{"formula": "L12 Fe₃Ge", "case": "+1.6% biaxial strain in the (001) plane, other dimensions held", "xc": "mBEEF", "density of states within about 0.2 eV of the Fermi level [states/eV per atom]": 0.443, "mean Fermi velocity [10⁵ m/s]": 4.864, "spin polarisation near the Fermi level [%]": 8.38, "largest spin moment on one atom [μB]": 2.652, "energy relative to the unstrained cell [meV/atom]": 5.253, "mean in-plane stress, positive in tension [GPa]": 4.162, "observed": "unstrained Fe3Ge (Pm-3m): ordered moment = 2.2 μB (for Fe, by magnetisation measurements)"}
{"formula": "Al4PAsSb2", "sg": "R3m", "case": "+3.6% shear strain between [1-100] and [11-20]", "xc": "DFT-r2SCAN", "energy relative to the unstrained cell [meV/atom]": 4.277, "shear stress [GPa]": 1.497}
{"formula": "InGa3PBi3", "sg": "Amm2", "xc": "DFT-PBEsol", "bulk modulus [GPa]": 44}
{"formula": "lead dibromide", "sg": "No. 136", "xc": "DD-r2SCANH", "calculated smallest direct gap [eV]": 4.166, "observed": "PbBr2 (Pnma): band gap = 4.1 eV (8 K, two-photon excitation spectroscopy)"}